DFT results

Q: What does PBEsol give for Mg4Se3Te [R3m] (remark: without LO-TO splitting)?
A: The highest zone-center phonon is 321 cm⁻¹.

Task: estimate the HSE06 result for Ge5Si2C [Cmm2] (at 8 GPa) (remark: without LO-TO splitting).
Answer: highest zone-center phonon 670 cm⁻¹

Task: estimate the LDA result for SnPb3S4 [R-3m] (biaxial ε_∥ = -1.2%, (0001) plane) (remark: without LO-TO splitting).
Answer: highest zone-center phonon 240 cm⁻¹

Q: What does r2SCAN give for AcAgPH [P4/nmm] (sheared by +3.6% between the [100] and [001] axes) (remark: without LO-TO splitting)?
A: The highest zone-center phonon is 926 cm⁻¹.

Task: estimate the SevenNet-0 (machine-learned potential) result for TlKO2 [P-3m1] (remark: without LO-TO splitting).
Answer: highest zone-center phonon 377 cm⁻¹

Task: estimate the r2SCAN result for Ga2ZnSiAs4 [I-42m] (biaxial ε_∥ = +2%, (100) plane) (remark: without LO-TO splitting).
Answer: highest zone-center phonon 374 cm⁻¹

Task: estimate the r2SCAN result for Al3P2Sb [P3m1] (-0.8% uniaxial strain parallel to [11-20]) (remark: without LO-TO splitting).
Answer: highest zone-center phonon 442 cm⁻¹

Task: estimate the PBEsol result for Mg2SSe [R-3m] (external pressure of 10 GPa) (remark: without LO-TO splitting).
Answer: highest zone-center phonon 384 cm⁻¹

Q: What does PBEsol give for CaRb2Cl2Br2 [I4/mmm] (remark: without LO-TO splitting)?
A: The highest zone-center phonon is 295 cm⁻¹.

Q: What does r2SCAN give for barium hafnium sulfide [C2/m] (remark: without LO-TO splitting)?
A: The highest zone-center phonon is 375 cm⁻¹.

Q: What does GAM give for FeSi-type RuSi [P213] (-3% biaxial strain in the (111) plane) (remark: without LO-TO splitting)?
A: The highest zone-center phonon is 511 cm⁻¹.

Q: What does vdW-DF-cx give for SnSe2 [R-3m] (at 6 GPa) (remark: without LO-TO splitting)?
A: The highest zone-center phonon is 255 cm⁻¹.

Q: What does PBEsol give for MgBaB2O5 [C2] (remark: without LO-TO splitting)?
A: The highest zone-center phonon is 1357 cm⁻¹.

Q: What does PET-MAD-S 1.6 (machine-learned potential) give for PbTi2 [Cmcm] (remark: doubtful: it relaxed to a cell whose proportions differ from the given one's by over 8%; without LO-TO splitting)?
A: The highest zone-center phonon is 248 cm⁻¹.

Task: estimate the PBEsol result for VNb7 [I4/mmm] (remark: without LO-TO splitting).
Answer: highest zone-center phonon 229 cm⁻¹

Q: What does PBEsol give for InGaNBi [Pmn2_1] (remark: doubtful: it relaxed to a cell whose proportions differ from the given one's by over 8%; without LO-TO splitting)?
A: The highest zone-center phonon is 513 cm⁻¹.

In the lab, Cl (Cmce) at ambient pressure shows a highest zone-centre phonon of 539 cm⁻¹ (Raman spectroscopy).
Task: estimate the PET-OMAD-S+D3(BJ) (machine-learned potential) result for chlorine [Cmce] (external pressure of 4 GPa) (remark: without LO-TO splitting).
Answer: highest zone-center phonon 458 cm⁻¹

Q: What does HISS give for RhZr2Mg [P4mm] (remark: without LO-TO splitting)?
A: The highest zone-center phonon is 291 cm⁻¹.

Task: estimate the WC result for AgCu3 [P-6m2] (remark: without LO-TO splitting).
Answer: highest zone-center phonon 247 cm⁻¹

Q: What does PBEsol give for niobium disilicide [Cmcm] (remark: without LO-TO splitting)?
A: The highest zone-center phonon is 444 cm⁻¹.

Task: estimate the r2SCAN result for VW2Al3 [P4/mmm] (remark: without LO-TO splitting).
Answer: highest zone-center phonon 363 cm⁻¹

Task: estimate the PBEsol result for CrHf5 [Cmmm] (remark: without LO-TO splitting).
Answer: highest zone-center phonon 225 cm⁻¹

Task: estimate the PET-OMat-S (machine-learned potential) result for AuPtIrTi [Pmmm] (remark: without LO-TO splitting).
Answer: highest zone-center phonon 189 cm⁻¹

Q: What does r2SCAN give for Pb2Sn3Si3 [Amm2] (external pressure of 3 GPa) (remark: without LO-TO splitting)?
A: The highest zone-center phonon is 417 cm⁻¹.